First-principles data

Within DFT-r2SCAN, MoTa₇ (C2/m, #12) is found to have an E_form of -0.05 eV atom⁻¹. IrLa₄PTe₂ (P2/m, #10) was studied in r2SCAN+rVV10, where its E_form equals -1.58 eV atom⁻¹. CoFeB₂ (P2₁/m, #11) was studied in DFT-r2SCAN, where its E_form equals -0.24 eV atom⁻¹. Within DFT-r2SCAN, PtPd₃Ca₂Si₄ (P-4m2, #115) is found to have an E_form of -0.82 eV atom⁻¹. Within DFT-r2SCAN, PdCa₂Si₂ (C2/m, #12) is found to have an E_form of -0.72 eV atom⁻¹. Within r2SCAN+U+rVV10, MnPbTl₂Cl₆ (P-1, #2) is found to have an E_form of -1.35 eV atom⁻¹. Ca2(HF)2(AsF6)(HF2)2F (P4322) was studied in DFT-r2SCAN, where its E_form equals -2.65 eV atom⁻¹. C₁₇H₁₅NO₃ (P-1, #2) was studied in r2SCAN+rVV10, where its E_form equals -0.17 eV atom⁻¹. Within r2SCAN+rVV10, U₂MgCs₂S₆ (C2/m, #12) is found to have an E_form of -1.72 eV atom⁻¹. Within DFT-r2SCAN, Ca4YMg5 (P4/mmm) is found to have an E_form of -0.08 eV atom⁻¹. SnLaOSe₂ (P4/nmm, #129) was studied in r2SCAN+rVV10, where its E_form equals -1.92 eV atom⁻¹. Within r2SCAN+rVV10, Bi₂TlCs₃ (Ibam, #72) is found to have an E_form of -0.45 eV atom⁻¹. Within DFT-r2SCAN, Au₂Ag₂Ba (I4/mmm, #139) is found to have an E_form of -0.42 eV atom⁻¹. W₄TaSi₁₀ (I4/mmm, #139) was studied in DFT-r2SCAN, where its E_form equals -0.33 eV atom⁻¹. Ga₁₂Zn₆Au (R-3, #148) was studied in DFT-r2SCAN, where its E_form equals 0.03 eV atom⁻¹. Np₄LaO₁₂ (P-1, #2) was studied in r2SCAN+U, where its E_form equals -3.21 eV atom⁻¹. PH4At (P4/nmm) was studied in r2SCAN+rVV10, where its E_form equals -0.09 eV atom⁻¹. Within DFT-r2SCAN, Sn₂Pd₃Ba (P6/mmm, #191) is found to have an E_form of -0.65 eV atom⁻¹. Pd2Pt9Ag (P4/mmm) was studied in DFT-r2SCAN, where its E_form equals -0.02 eV atom⁻¹. Within DFT-r2SCAN, Ni₉Mg₂Nd (R-3m, #166) is found to have an E_form of -0.20 eV atom⁻¹. Within DFT-r2SCAN, RuVP (P-62m, #189) is found to have an E_form of -0.77 eV atom⁻¹. GaY₃OS (P2₁/m, #11) was studied in DFT-r2SCAN, where its E_form equals -2.03 eV atom⁻¹. When YGa2 (P6/mmm) is measured, the formation enthalpy is -204 kJ/mol (give or take 0.024, by direct synthesis calorimetry). Within DFT-r2SCAN, YGa2 (I41/amd) is found to have an E_form of -0.76 eV atom⁻¹. Within DFT-r2SCAN, Ag₇TeSe₃ (Cm, #8) is found to have an E_form of -0.06 eV atom⁻¹. MgLaSi (P4/nmm, #129) was studied in DFT-r2SCAN, where its E_form equals -0.58 eV atom⁻¹. Sr₂AsI (R-3m, #166) was studied in r2SCAN+rVV10, where its E_form equals -1.71 eV atom⁻¹. V₂La₂N₅ (C2/m, #12) was studied in DFT-r2SCAN, where its E_form equals -1.38 eV atom⁻¹. Within r2SCAN+rVV10, C3H10Cu2N14 (P-1) is found to have an E_form of 0.16 eV atom⁻¹. Within r2SCAN+U, CuCaSrO₃ (Imm2, #44) is found to have an E_form of -2.40 eV atom⁻¹. CeNaFr₂F₆ (Fm-3m, #225) was studied in r2SCAN+U, where its E_form equals -3.53 eV atom⁻¹. LaMn2B2 (I4/mmm) was studied in DFT-r2SCAN, where its E_form equals -0.28 eV atom⁻¹. PdNiPbO₄ (Imma, #74) was studied in r2SCAN+U, where its E_form equals -0.98 eV atom⁻¹.